With r²SCAN, we obtain for the Ti$_2$NbAl$_3$(010) surface [Cmmm] a γ$_{surf}$ of 1.75 J m⁻².
Calculations on SnGeSe2 [Pmc21] with r2SCAN+rVV10 yield a volume per atom of 25.3 Å³ per atom.
With r²SCAN, we obtain for Hf$_2$N$_2$Te [Immm] a theoretical smallest direct band-gap energy E$_g$,dir of 1.20 eV.
With r²SCAN, we obtain for the NiAl$_6$TiO$_{12}$(010) surface [P$\bar{1}$] a VBM depth below vacuum of 5.77 eV.
With r2SCAN+U+rVV10, we obtain for CuFe$_3$(PO$_4$)$_4$ [Pm] a maximum local moment m$_{max}$ of 3.97 μB, a saturation magnetic polarisation J$_s$ of 0.13 T and an energetic preference for ferromagnetism over the lowest-lying alternative ordering of -88 meV per magnetic atom.
With DFT-LDA, we obtain for CrSi$_2$ [I4/mmm] a mass density of 5.27 g cm⁻³, a decomposition energy (negative if stable) of -156 meV per atom and a D(E$_F$) of 0.10 per eV per atom. In experiments on CrSi2 (C40, P6222), the density is 4910 kg/m³.
With r²SCAN, we obtain for Rh a mass density of 12.45 g cm⁻³, a decomposition energy (negative if stable) of 1 meV per atom, a cohesion energy of 5.42 eV per atom and a D(E$_F$) of 1.24 per eV per atom. Experimentally, it has a density of 12.45 g/cm³ (fcc) and a cohesive energy of 5.76 eV per atom (heat of sublimation).
Calculations on LaBiTiO$_6$ [P312] with r2SCAN+rVV10 yield a magnetic moment per atom of 0.00 Bohr magnetons per atom.
With r2SCAN+D4, we obtain for Y$_2$C electride a volume per atom of 23.0 Å³ per atom. Experiment gives it a volume of 22.71 Å³/atom (diffraction).
With r²SCAN, we obtain for Cu2C3Se2 [P-3m1] a magnetic moment per atom of 0.00 Bohr magnetons per atom.
With r²SCAN, we obtain for Nd2PdO4 [Cmce] a volume per atom of 14.5 Å³ per atom.
Calculations on Dy9Y6H4O15F11 [Cm] with HSE (remark: 4f levels left out) yield a theoretical band gap including spin-orbit coupling of 5.58 eV.
Calculations on YAgSb2 [P4/nmm] with r²SCAN yield a formation energy from the elements of -0.70 eV per atom.
Calculations on Pb$_4$ZrTiO$_{12}$ [Cmmm] with r2SCAN+rVV10 yield a mass density of 8.16 g cm⁻³, a decomposition energy (negative if stable) of 54 meV per atom and a cohesion energy of 5.02 eV per atom.
Calculations on RbZnAlF$_6$ [Pnma] with r2SCAN+rVV10 yield a formation energy from the elements of -3.37 eV per atom.
With r2SCAN+rVV10, we obtain for CsHfV12Sn7Sb7 [P-6m2] a modulus of rigidity (G) of 44 GPa and a Young's modulus of 105 GPa.